Computed values

orthorhombic Y3GaSe2 [Immm, No. 71] (under biaxial strain of +2% in the (001) plane, other dimensions fixed) was studied in PBEsol, where its lowest optical-branch frequency at the BZ center (negative for an imaginary mode) equals 86.11 cm⁻¹.
In experiments on MgZnO2 (alloy, P63mc), the band gap is 4.5 eV (film). orthorhombic MgZnO2 [Pmn21, No. 31] (-0.8% (001) biaxial strain) was studied in HSE06, where its calculated minimum direct energy gap equals 3.506 eV.
Nb2Mo3Si [Cmmm] was studied in vdW-DF3-opt1, where its volume per atom equals 16 Å³ per atom.
rhombohedral RbErTe2 [R-3m, No. 166] was studied in HISS, where its magnetic moment per atom equals 0.8 μB per atom.